Q: What does r2SCAN meta-GGA give for ordered CdBiS₂I₀.₅Br₀.₅ [Cm] ((001) biaxial strain, ε = +3.6%)?
A: The directionally averaged hole effective mass (harmonic mean) is 1.189 mₑ, the strain energy Es is 12.53 meV/atom and the mean in-plane stress (negative in compression) is 2.050 GPa.

Task: estimate the MACE-MPA-0 (machine-learned potential) result for VTiSi [F4̄3m] (remark: doubtful: the cell is unstable against strain in DFT).
Answer: longitudinal sound speed in the polycrystalline material 5.745 km s⁻¹, speed of sound (shear waves, polycrystal) 1.983 km s⁻¹ and ΘD (elastic) 258.8 K

Task: estimate the DFT (PBEsol) result for Al₈O₈TeSe₃ [C2/m] (at a pressure of 5 GPa) (remark: doubtful).
Answer: DOS near EF (about ±0.4 eV) 0.043 states/eV per atom

Task: estimate the DFT (PBEsol) result for Ni4MgGa [P-6m2] (at 10 GPa).
Answer: volume per atom 11.1 Å³ per atom

Task: estimate the DFT (PBE) result for La₃RuAl₂O₉ [P4/mmm].
Answer: formation enthalpy -2.82 eV/atom

Task: estimate the DFT (PBEsol) result for WSiC₂ [P3m1].
Answer: unit-cell parameter a 3.088 Å, lattice parameter c 5.583 Å, ρ_calc 8.498 g/cm3, avg. NN distance rNN 1.929 Å, minimum first-shell distance around Si 1.876 Å and distance from silicon to the furthest atom in its first coordination sphere 1.938 Å

Q: What does PET-OMat-S (machine-learned potential) give for Na₂VCS [P6̄m2]?
A: The lowest optical phonon frequency at Γ (imaginary shown as negative) is -177.4 1/cm.

Task: estimate the DFT (PBEsol) result for VPt3 [Pm-3m] (on the lattice of FePt3).
Answer: avg. NN distance rNN 2.727 Å and average V-site bond length (12 nearest neighbors) 2.727 Å

Q: What does SevenNet-l3i5 (machine-learned potential) give for Pb₂TiSnO₆ [Pmm2] ((001) biaxial strain, ε = +1.5%)?
A: The strain energy Es is 3.594 meV/atom and the mean in-plane stress (negative in compression) is 2.882 GPa.

Task: estimate the DFT (PBE) result for TaNb3C4 [P-6m2].
Answer: formation enthalpy -0.47 eV/atom

Task: estimate the PET-OMat-S+D3(BJ) (machine-learned potential) result for ordered Sc₀.₆Al₀.₄N [R3̄m] (+2.4% equibiaxial strain in (0001), other strain components zero).
Answer: strain energy Es 19.54 meV/atom and mean in-plane stress (negative in compression) 12.28 GPa

Task: estimate the DFT (PBE) result for Mg3ZnS2Se2 [I4/mmm] (+2.25% uniaxial strain along [100]).
Answer: strain energy Es 2.819 meV/atom and stress along the uniaxial loading direction (positive for tension) 2.087 GPa

Task: estimate the DFT (PBEsol) result for ordered Ta₀.₅Nb₀.₅Co₂ [P6̄m2] ((0001) biaxial strain, ε = +1.2%) (remark: doubtful).
Answer: total magnetic moment per atom 0.38 μB/atom

Task: estimate the DFT (PBEsol) result for Ga₆AlAs₆Sb [Cm] ((001) biaxial strain, ε = -0.8%).
Answer: unit-cell parameter a 13.37 Å, cell length b 4.039 Å, lattice parameter c 12.28 Å, ρ_calc 5.118 g/cm3, avg. NN distance rNN 2.466 Å and minimum first-shell distance around Ga 2.444 Å

Task: estimate the SevenNet-l3i5 (machine-learned potential) result for AlBN2 [R3m] (+1% biaxial strain in the (0001) plane).
Answer: volume per atom 8.5 Å³ per atom

Q: What does DFT-LDA give for Ni₃Zn₂Al [P4/mmm]?
A: The DOS near EF (about ±0.2 eV) is 0.496 states/eV per atom.

Task: estimate the HSE06@PBE result for vacancy-ordered double perovskite cesium chlorostannate ([001] axis strained uniaxially by +2.4%).
Answer: calculated minimum direct band gap 3.944 eV
As measured, unstrained Cs2SnCl6 (vacancy-ordered double perovskite, Fm-3m) has a band gap of 3.9 eV.

Q: What does SevenNet-0 (machine-learned potential) give for Pd₂As [Cmc2₁] (remark: doubtful: it relaxed to a cell whose proportions differ from the given one's by over 8%)?
A: The volume per atom is 16.1 Å³ per atom.
In the lab, it shows a volume of 14.98 Å³/atom (diffraction).

Task: estimate the PET-OMat-S+D3(BJ) (machine-learned potential) result for Zr3Si3N8 [Imm2].
Answer: lowest optical phonon frequency at Γ (imaginary shown as negative) 86.07 1/cm

Task: estimate the DFT (PBEsol) result for ordered Ta₀.₄Nb₀.₆C [C2/m].
Answer: calculated bandgap 0.00 eV

Q: What does PBE0@PBE give for B₆N₅P [R32]?
A: The calculated bandgap is 3.37 eV.

Task: estimate the DFT (PBEsol) result for Ti₃InO₆ [R3].
Answer: volume per atom 11.0 Å³ per atom

Task: estimate the HSE06@PBE result for BaAl2ZrO6 [R32].
Answer: calculated bandgap 5.01 eV

Task: estimate the r2SCAN meta-GGA result for MgSnSiO₅ [Amm2] ([001] axis strained uniaxially by +2.4%).
Answer: average electron effective mass 0.37 mₑ

Q: What does DFT (PBEsol) give for Sc₄In₃YN₈ [Pm] ((001) biaxial strain, ε = +1.6%)?
A: The strain energy Es is 7.701 meV/atom, the mean in-plane stress (negative in compression) is 6.419 GPa and the directionally averaged hole effective mass (harmonic mean) is 0.725 mₑ.

Task: estimate the SevenNet-l3i5 (machine-learned potential) result for ZrWAl₆ [C2/m] (remark: without LO-TO splitting).
Answer: highest phonon wavenumber at q = 0 (without LO–TO splitting) 328 1/cm

Task: estimate the revPBE result for PbFCl-type CaFCl (remark: doubtful).
Answer: directionally averaged hole effective mass (harmonic mean) 6.603 mₑ

Task: estimate the GFN1-xTB (tight binding) result for ordered Hf₀.₁₂₅Ti₀.₈₇₅N [P2/m].
Answer: bulk elastic modulus 226 GPa

Task: estimate the PBE+D3(BJ) result for ZnSn₇O₈ [I4mm].
Answer: formation enthalpy -1.34 eV/atom

Q: What does r2SCAN meta-GGA give for Zn₄InScO₇ [P6₃/mmc]?
A: The average electron effective mass is 0.25 mₑ.

Q: What does DFT-LDA give for ordered W₀.₂₅Mo₀.₇₅N [P3̄m1]?
A: The unit-cell parameter a is 2.816 Å, the lattice parameter c is 11.26 Å, the ρ_calc is 11.34 g/cm3, the avg. NN distance rNN is 2.145 Å, the minimum first-shell distance around N is 2.141 Å and the distance from nitrogen to the furthest atom in its first coordination sphere is 2.163 Å.

Task: estimate the MACE-MPA-0 (machine-learned potential) result for SbTaN₂O [Fmmm].
Answer: lowest optical phonon frequency at Γ (imaginary shown as negative) -196.8 1/cm